{"compound": "Fe2Ga3", "space_group": "P-3m1, no. 164", "method": "the learned potential PET-OMATPES, at its own relaxed structure and not DFT's", "volume in a learned potential, at its own relaxed structure [Å³ per atom]": 14.87, "formation energy in a learned potential, at its own relaxed structures [eV per atom]": -0.089, "energy above rivals in a learned potential, at its own relaxed structures [meV per atom]": 29}
{"compound": "monoclinic arsenic trioxide", "method": "the learned potential PET-MAD, at its own relaxed structure and not DFT's", "volume in a learned potential, at its own relaxed structure [Å³ per atom]": 17.81, "formation energy in a learned potential, at its own relaxed structures [eV per atom]": -1.245, "energy above rivals in a learned potential, at its own relaxed structures [meV per atom]": 13, "lab value": "volume = 16.25 Å³/atom (100 K, diffraction), formation enthalpy = -312.8 kcal/mol for As4O6, or -1.356 eV/atom (monoclinic, 298 K)"}
{"compound": "PbBeC2O6", "space_group": "C2", "method": "the learned potential PET-MAD, at its own relaxed structure and not DFT's", "volume in a learned potential, at its own relaxed structure [Å³ per atom]": 12.20, "formation energy in a learned potential, at its own relaxed structures [eV per atom]": -1.780, "energy above rivals in a learned potential, at its own relaxed structures [meV per atom]": 1}
{"compound": "Cu2O4Ta", "space_group": "Ccc2, no. 37", "method": "the learned potential PET-MAD, at its own relaxed structure and not DFT's", "volume in a learned potential, at its own relaxed structure [Å³ per atom]": 11.39, "formation energy in a learned potential, at its own relaxed structures [eV per atom]": -1.731, "energy above rivals in a learned potential, at its own relaxed structures [meV per atom]": 127}